Simulation summary

r2SCAN+D3(BJ) gives Pt3TeS5 (Cm) (+3% uniaxial strain along [010]) a longest Pt bond length in the first coordination shell of 2.630 Å and an average strain perpendicular to the loading direction of -1.549 %.
optB86b-vdW gives Cu2MnSiS3Te (Cm) (remark: not the ground state) a net magnetization of 0.63 μB per atom.
DFT (PBEsol) gives BaScTe2F (P4/mmm, no. 123) (remark: doubtful) an average κL at 300 K of 5.220 W/mK, a κL (⊥ c, 300 K) of 3.946 W/mK and a Tr(κL)/3 at 300 K with zero isotopic mass variance of 5.267 W/mK.
HSE06 hybrid DFT predicts that Ca2MgPAs (Cmc2_1, no. 36) has a theoretical minimum direct band gap of 2.252 eV.
DFT (PBEsol) gives Ba4PdPt3Te4 (barium palladium platinum telluride) (C2, no. 5) an average nearest-neighbor distance around Pd (CN = 3) of 2.656 Å and an average nearest-neighbor distance around Pt (CN = 3) of 2.659 Å.
TASK gives Fr2Ag3Cl5 (C2/m) a conduction-band effective mass of 0.50 m0.
HSE06 hybrid DFT predicts that Ba2PtO4 (barium platinum oxide) (Cmmm, no. 65) has a mass density of 6.583 g cm⁻³, a mean nearest-neighbour (NN) spacing of 2.231 Å, a lattice parameter a of 7.981 Å, a b-axis length of 10.00 Å, a cell parameter along the c axis of 3.373 Å and a Ba-site bond length averaged over the 6 nearest neighbours of 2.636 Å.
MACE-MPA-0+D3(BJ) (machine-learned potential) predicts that SnSi3O8 (P3, no. 143) has a volume of 17.5 Å^3/atom.
CHGNet 0.3.0 (machine-learned potential) predicts that Ge3SeTe2 (P3m1, no. 156) has a volume of 26.0 Å^3/atom.
DFT (PBEsol) predicts that γ-Si3N4 (Fd-3m, no. 227) (+1.5% [111] uniaxial strain) has a volume of 8.4 Å^3/atom. In the lab, unstrained Si3N4 (P63/m) shows a volume of 10.40 Å³/atom (295 K, diffraction).
HSE06 hybrid DFT gives ZrNb2N (zirconium niobium nitride) (P4/nmm, no. 129) a lowest optical-branch frequency at the BZ center (negative for an imaginary mode) of 85.52 cm⁻¹.
PET-OMAD-S (machine-learned potential) predicts that the Y-Cu-In-Al compound Y3CuIn2Al3 (P-62m, no. 189) has a c44 of 67.66 GPa, a ν_VRH of 0.257, a longitudinal sound speed in the polycrystalline material of 4.820 km s⁻¹, an aggregate shear-wave velocity VS of 2.758 km s⁻¹ and a Debye temperature from elastic constants of 330.1 K.
r2SCAN meta-GGA predicts that the La-Ir-Zn compound LaIrZn (P-6m2, no. 187) has a lowest optical-branch frequency at the BZ center (negative for an imaginary mode) of 60.82 cm⁻¹.
PET-OMat-S (machine-learned potential) gives Ti3CN2 (Immm) a Hill-averaged shear modulus GH of 178.6 GPa, an aggregate Young's modulus Y (VRH) of 434.2 GPa, a ν_VRH of 0.216, a longitudinal sound speed in the polycrystalline material of 9.751 km s⁻¹, an aggregate shear-wave velocity VS of 5.871 km s⁻¹ and a Debye temperature from elastic constants of 903.0 K.
QSGW predicts that ScCa2BiO6 (R3) has a theoretical energy band gap of 5.21 eV.
HSE12s+SOC predicts that InAu2Bi (Pm) (at 8 GPa) has a theoretical energy band gap of 0.00 eV.